GGA-PBE gives GeSiN2O (Cc) (at 2 GPa) a volume of 13 Å³ per atom.
PW91 gives W2MoO9 (Cmmm) a formation energy of -2.2 eV per atom.
r2SCAN+rVV10 gives zinc-blende tantalum(IV) carbide a formation energy of -0.2 eV per atom. Experiment gives TaC (Fm-3m) a formation enthalpy of -142.7 kJ/mol (298.15 K).
GGA-PBEsol predicts that SrAlGeH (#156) has an elastic constant C13 of 23.08 GPa, an elastic constant C33 of 60.26 GPa, an elastic constant C44 of 43.03 GPa, a Poisson's ratio (Hill average) of 0.183, a longitudinal speed of sound in a polycrystal of 5.101 km/s and a transverse speed of sound in a polycrystal of 3.177 km/s.
PET-OMAD-S (machine-learned potential) predicts that In3GaAs4 (R3m) (+1.2% uniaxial strain along [0001]) has a volume of 27 Å³ per atom.
PET-OMat-S (machine-learned potential) predicts that a 2D slab of LaZrBr₂ (+1.2% biaxial strain in its plane) has an energy relative to the unstrained cell of 2.419 meV/atom and a mean in-plane stress, positive in tension of 0.957 N/m.
GGA-PBEsol predicts that PbGe2C3 (P3m1) (remark: doubtful) has a mean electronic relative permittivity of 10.63 and a long-wavelength refractive index (mean over directions) of 3.261.
HSE06@PBE predicts that MgZnO₂ (#59) (+2% biaxial strain in the (010) plane) has a computed band gap of 4.0 eV. In experiments on Mg0.5Zn0.5O (alloy), the band gap is 4.5 eV (film).
GGA-PBE gives calcium carbodiimide (#166) (+4.5% shear strain between [0001] and [1-100]) (remark: without LO-TO splitting) a highest zone-center phonon of 2048 cm⁻¹. Experimentally, unstrained CaCN2 (R-3m) has a highest zone-centre phonon of 2031 cm⁻¹ (powder, IR absorption).
GGA-PBE predicts that MgZn₄Se₅ (#160) has a hole mass (harmonic mean over directions) of 0.266 m_e.
GGA-PBEsol gives a 2D slab of YTeI a computed smallest direct gap of 2.317 eV.
DFT-LDA predicts that InGaNSb (#26) (+2% uniaxial strain along [001], other dimensions held) has a density of states within about 0.2 eV of the Fermi level of 0.131 states/eV per atom, an energy relative to the unstrained cell of 4.078 meV/atom and a uniaxial stress, positive in tension of 3.092 GPa.